{"formula": "Cd3TeO6", "sg": "R3", "xc": "HSE", "calculated band gap [eV]": 2.3}
{"formula": "ordered Hg0.5Cd0.25Zn0.25Se", "sg": "I-4", "xc": "r²SCAN+rVV10", "calculated band gap [eV]": 0.3}
{"formula": "gamma-Be2BO3F", "xc": "GW (G0W0 from r²SCAN)", "calculated band gap [eV]": 10.1}
{"formula": "NaCdSb", "sg": "Pnma", "xc": "r²SCAN", "calculated band gap [eV]": 0.4}
{"formula": "SnMg2Cl6", "sg": "P-31m", "xc": "HSE", "calculated band gap [eV]": 4.1}
{"formula": "rubidium hexafluoroantimonate (RbSbF6)", "sg": "R-3", "xc": "HSE", "calculated band gap [eV]": 7.8}
{"formula": "Hg2Li2S3", "sg": "I-4m2", "xc": "HSE", "calculated band gap [eV]": 1.5}
{"formula": "Rb2LuInF6", "sg": "I4/m", "xc": "DD-r²SCANH with spin-orbit coupling", "calculated band gap [eV]": 6.6}
{"formula": "NaNbSi2O7·3H2O", "sg": "Cc", "xc": "HSE", "calculated band gap [eV]": 5.4}
{"formula": "WTaCsO6", "sg": "Ima2", "xc": "DD-r²SCANH with spin-orbit coupling", "calculated band gap [eV]": 5.2, "measured": "WTaCsO6 (alloy, Fd-3m): band gap = 3.5 eV (diffuse reflectance)"}
{"formula": "NaH", "sg": "P63/mmc", "xc": "HSE", "calculated band gap [eV]": 4.3}
{"formula": "GaZnBO4", "sg": "I-4", "xc": "an optimally tuned hybrid with spin-orbit coupling", "calculated band gap [eV]": 6.4}